Calculated properties

Compound	Symmetry	System	Theory	Remark	Result	experiment
trigonal CaInCrF₆	P312, no. 149	-	DFT-PBEsol	without LO-TO splitting	top zone-centre optical mode 495 cm^-1	-
FePt4Ni4	I4/mmm	-	DFT-HSE06	doubtful	formation energy -0.37 eV atom⁻¹	-
monoclinic KTlPdCl₃Br	Pm, no. 6	-	DFT-PBEsol	-	harmonic mean of the directional hole effective masses 1.311 m₀; VRH shear modulus G 7.94 GPa; Young's modulus (Voigt–Reuss–Hill average) 20.26 GPa; max. Γ phonon freq. (computed cell) 330.7 cm^-1; enthalpy of mixing ΔH_mix from the Amm2 end members Tl₂PdCl₃Br and K₂PdCl₃Br 0.944 meV per atom; νH 0.276	-
orthorhombic magnesium aluminate (MgAl₂O₄)	Cmcm, no. 63	+2.25% uniaxial strain along [100]	OFR2	-	mean atomic volume 8.7 A^3/atom	unstrained MgAl2O4 (Fd-3m): volume = 9.45 Å³/atom (diffraction)
stannite Cu2CdSiTe4	I-42m	-	DFT-PBEsol	-	VRH shear modulus G 22.83 GPa; Young's modulus (Voigt–Reuss–Hill average) 60.28 GPa; second-order elastic constant C11 76.00 GPa; second-order elastic constant C12 46.82 GPa; second-order elastic constant C13 46.36 GPa	-
rhombohedral Ba₂SrRuO₆	R3̄, no. 148	-	MACE-MPA-0 (machine-learned potential)	not the ground state	formation energy -2.25 eV atom⁻¹	-
monoclinic In₃AlN₂As₂	Cm, no. 8	-	DFT-HSE06	-	mean atomic volume 21.6 A^3/atom	-
tetragonal lead titanate	-	-	DFT (LDA)	-	mean atomic volume 12.1 A^3/atom	volume = 12.62 Å³/atom (298 K, diffraction)
orthorhombic LaCePt₂In₆	Amm2, no. 38	-	MACE-MPA-0 (machine-learned potential)	-	formation energy -0.55 eV atom⁻¹	-
monoclinic Sr₂MnZnO₂Se₂	Cm, no. 8	-	WC	-	total magnetic moment per atom 0.00 Bohr magnetons per atom	-
tetragonal Y₆Co₄NiPd	I4/mmm, no. 139	+1.2% uniaxial strain along [100]	r2SCAN+rVV10	-	density of states N(E) averaged over approximately EF ± 0.4 eV 0.463 states/eV per atom; spin polarization ratio near the Fermi energy 20.33 %; maximum local spin moment 1.371 μB	-
KCdP	P63/mmc	-	B3LYP	-	theoretical band gap 1.27 eV	-
NiAu2In4	R-3m	-	DFT-PBEsol	-	mean atomic volume 21.0 A^3/atom	-
monoclinic Cs₂Na₃LiBiAs	Pm, no. 6	-	DFT-r2SCAN	doubtful: two programs disagree under PBEsol; without LO-TO splitting	top zone-centre optical mode 278 cm^-1	-
LaOs2Al2B	P4/mmm	-	MS-PBEl	-	mean atomic volume 16.8 A^3/atom	-
trigonal AlBiCl₆	P312, no. 149	-	vdW-DF	-	min. optical phonon freq. at Γ (imag. as negative) 28.57 cm^-1	-